Computed values

compound, space group, system, theory, atomic volume [A^3/atom], expt.
CuAu-I-type MnPd, -, -, HISS, 16, volume = 14.84 Å³/atom (diffraction)
Ge3N2, "R-3m, rhombohedral", -, HISS, 13, -
Au3Ag2In, "P-6m2, hexagonal", -, AM05, 18, -
TaGeSe2, "P-6m2, hexagonal", -, HSE06, 22, -
Y2Ni2Ga, "Immm, orthorhombic", biaxially strained by -0.75% in the (001) plane, r2SCAN+rVV10, 18, -
chalcopyrite copper indium ditelluride, -, [100] axis strained uniaxially by -2%, HSE06, 30, unstrained CuInTe2 (I-42d): volume = 29.33 Å³/atom (diffraction)
NaLi5Cl3Br3, "P1, triclinic", -, HSE06, 24, -
Sr4Ag, "Pm-3m, cubic", -, WC, 44, -
Rb2CaMgF6, "Fm-3m, cubic", at 4.5 GPa, LDA, 14, -
InGa3As2Bi2, Amm2, -, r2SCAN, 29, -
Sc2SnSb, R-3m, -, LDA, 24, -
ordered In0.75Al0.25P, "Pmm2, orthorhombic", -, r2SCAN, 24, -
Ca4AsP11, P1, +2% biaxial strain in the (100) plane, MACE-MPA-0 (machine-learned potential), 23, -
Ti3VC2Ge2, "P3m1, trigonal", -, r2SCAN, 13, -
PdAuNiSn, "P3m1, trigonal", -, PBEsol, 18, -
MgZn2Se3, "I-4m2, tetragonal", biaxially strained by -1% in the (001) plane, WC, 23, -